DFT results

chalcopyrite ZnGeP2
functional: r²SCANh
atomic volume: 19.8 Å3/atom
expt.: volume 20.05 Å³/atom (diffraction)

Mn3Ag2F12 [No. 5]
functional: DFT (PBE)
atomic volume: 14.5 Å3/atom